Calculated properties

formula  space group  system  experiment  functional  remark  average volume per atom [Å³ per atom]
RuCoSi4  R-3m  -  -  PBEsol  -  13.6
MnCoFe6  Pmm2  -  -  MACE-MPA-0 (machine-learned potential)  -  11.0
Sr2LuVO6  Fm-3m  -  -  PBE+U  -  13.3
AlGa2InSb4  Pm  -  -  PET-OMat-S (machine-learned potential)  -  31.7
hexagonal Pd2Si  -  under 2.5 GPa  Pd2Si (P-62m) at ambient pressure: volume 13.94 Å³/atom (diffraction)  PBEsol  -  13.7
CaAl2HfO6  Imm2  -  -  PBEsol  -  10.0
TiCs2BrI5  I4mm  -  -  PET-OMAD-S (machine-learned potential)  -  39.3
In4NPAs2  Pm  Pm-ordered, unlike-pair fraction 62%  -  PET-OMat-S (machine-learned potential)  -  24.9
GeSi4  R-3m  under biaxial strain of -1.5% in the (0001) plane  -  PET-OMat-S (machine-learned potential)  -  20.5
α-Ta  -  -  volume 18.01 Å³/atom (diffraction)  PBEsol  -  17.7
CoMnTe2S2  Pm  under biaxial strain of +3.6% in the (001) plane  -  PBE  doubtful  19.8
Sn  Pm-3m  -  Sn (I41/amd): volume 27.06 Å³/atom (298 K, diffraction)  r2SCAN  -  28.6
AlGaIn2O6  Cm  -  -  SevenNet-l3i5+D3(BJ) (machine-learned potential)  -  11.4
Ni2CoRuSi8  P2/m  under biaxial strain of +2.4% in the (001) plane  -  PET-OMat-S (machine-learned potential)  -  14.0
Ga2Pt2HfSr  Imm2  under 0.5 GPa  -  PBE  -  20.6
Co3Ru5MoNb3  Pmm2  under uniaxial strain of +1% in the [001] direction  -  MACE-MPA-0 (machine-learned potential)  -  14.3